| crystal | space group | system | experimental value | functional | remark | top zone-centre optical mode [cm-1] |
|---|---|---|---|---|---|---|
| BaPbI | R-3m | +3% uniaxial strain along [11-20] | - | MACE-MPA-0+D3(BJ) (machine-learned potential) | without LO-TO splitting | 114 |
| PtTe2 | P-3m1 | +0.75% shear strain between [1-100] and [11-20] | - | PBEsol | without LO-TO splitting | 171 |
| Zn-Mg compound ZnMg₃ | #187 | - | - | PBEsol | without LO-TO splitting | 254 |
| rubidium tin phosphide Rb₄SnP₂ | #166 | - | - | r2SCAN | without LO-TO splitting | 303 |
| Al2RuCu | Fm-3m | - | - | LDA | without LO-TO splitting | 331 |
| RuAl2 | Fddd | -2% biaxial strain in the (001) plane | - | PET-MAD-S 1.6 (machine-learned potential) | without LO-TO splitting | 476 |
| RuW3CN3 | P-6m2 | - | - | PET-OMAD-S (machine-learned potential) | without LO-TO splitting | 656 |
| cesium potassium copper fluoride Cs₂KCuF₆ | #225 | - | - | r2SCAN | without LO-TO splitting | 491 |
| tantalum copper germanide TaCuGe | #194 | - | - | HSE06 | without LO-TO splitting | 244 |
| Cd3Zn2Te5 | R3m | +3% uniaxial strain along [11-20] | - | PBEsol | without LO-TO splitting | 185 |
| zinc-blende InP | F-43m | - | highest zone-centre phonon 302 cm⁻¹ (zinc blende, confocal micro-Raman) | r2SCAN | without LO-TO splitting | 296 |
| TaVMoRu | F-43m | - | - | PBEsol | without LO-TO splitting | 240 |
| barium hafnium oxide Ba₃Hf₂O₇ | #139 | +1.5% biaxial strain in the (100) plane, other dimensions held | - | r2SCAN | without LO-TO splitting | 640 |
| Au-Ga compound Au₂Ga | #194 | - | - | HSE06 | without LO-TO splitting | 164 |
| Pt-Al compound Pt₃Al | #225 | - | - | PBEsol | without LO-TO splitting | 211 |
| CuV2O6 | P-1 | - | - | r2SCAN | without LO-TO splitting | 960 |
| As₂CsMg₄P | #123 | - | - | MACE-MPA-0 (machine-learned potential) | without LO-TO splitting | 278 |
| Ta-Ti-Al compound TaTi₂Al₄ | #139 | - | - | PET-OMAD-S (machine-learned potential) | without LO-TO splitting | 444 |
| NaAgCdSnS4 | I-4 | - | - | MACE-MPA-0 (machine-learned potential) | without LO-TO splitting | 310 |
| Ga₅N₃P₂ | #160 | - | - | r2SCAN | without LO-TO splitting | 655 |
| ilmenite-type NaNbO₃ | - | +1% biaxial strain in the (0001) plane | - | PBEsol | without LO-TO splitting | 769 |
| hafnium tungsten oxide HfW₂O₈ | #164 | -1.6% biaxial strain in the (0001) plane | - | rVV10 | without LO-TO splitting | 1024 |
| CHf₂Pb MAX phase | - | - | - | r2SCAN | without LO-TO splitting | 584 |
| Ti2SSe3 | Pm | +1.5% uniaxial strain along [100] | - | r2SCAN+D3(BJ) | without LO-TO splitting | 354 |